First-principles data

Compound, Space group, System, Method, Result, lab value
tetragonal F6FeLi2, #136, -, DFT (r2SCAN), ρ_calc 3.25 g/cc; decomposition energy (negative if stable) -1 meV atom⁻¹; cohesion energy 4.13 eV/atom, -
hR24-B3W, #166, -, "the Boltzmann equation for a metal (r2SCAN, scaled by Ziman's formula, with PBEsol's spin-orbit correction)", "phonon-limited resistivity at 77 K from the Ziman formula (r2SCAN, including any spin-orbit correction) 1.43 μΩ·cm", -
tetragonal Be2GeP4Sn, #82, -, Boltzmann equation in r2SCAN, "r2SCAN BTE coherent share of κ_lat at 300 K 0.15 %; κL anisotropy (max/min) at 300 K from the r²SCAN phonon BTE 1.16; worst-direction phonon thermal conductivity kph at 300 K (Boltzmann transport, r2SCAN) 35.71 W/(m K); mean relative phonon linewidth at 300 K (BTE, r2SCAN) 0.26 %; isotropic average of the lattice thermal conductivity at 300 K at the r2SCAN level 39.57 W/(m K)", -
tetragonal FeGa2Mn, #139, -, DFT (r2SCAN), ρ_calc 7.73 g/cc; decomposition energy (negative if stable) 9 meV atom⁻¹; cohesion energy 3.57 eV/atom; total DOS at the Fermi energy 0.51 per eV per atom, -
tetragonal Be2CuGaSe4, #121, -, DD-r2SCANH with spin-orbit coupling, computed band gap Eg 2.87 eV, -
monoclinic La3Mg2O9Ta, #14, -, hybrid DFT (HSE06), computed band gap Eg 5.38 eV, "LaMg0.6667Ta0.3333O3 (alloy, perovskite): optical gap = 4.6 eV (powder, diffuse reflectance)"
rhombohedral Bi2GeTe4, #166, -, r2SCAN+D4, ρ_calc 7.24 g/cc; decomposition energy (negative if stable) 27 meV atom⁻¹, density = 7.54 g/cm³ (hexagonal)
CaFe2O4-type CaGa2O4, -, -, r2SCAN0, computed minimum direct band gap 6.66 eV; ρ_calc 5.75 g/cc; decomposition energy (negative if stable) 11 meV atom⁻¹, -
spinel CuS4Zr2, -, -, DFT (r2SCAN), atomic volume 20.1 Å³ per atom, -
cubic Mn3Si, #223, -, r2SCAN+DMFT at 600 K with a fixed double counting, "daylight transmittance of a 10 nm film of the metal from dynamical mean-field theory 23 %; paramagnetic gap from the DMFT optics calculation 0.0 eV; DMFT optical spectral weight below 0.5 eV relative to band theory 72 %; α(5000 nm) from DMFT 32.6 per μm; 5000 nm optical reflectivity within DMFT 86 %; α_sol (flat surface, DMFT) 36.9 %", "Mn3Si (Fm-3m): band gap = 0 eV (a metal, no gap)"
tetragonal Mg2RhSc2, #139, -, DFT (r2SCAN), atomic volume 20.6 Å³ per atom, -
hexagonal C3InZr4, #194, (10-10) slab, DFT (r2SCAN), surface energy 1.91 J/m2, -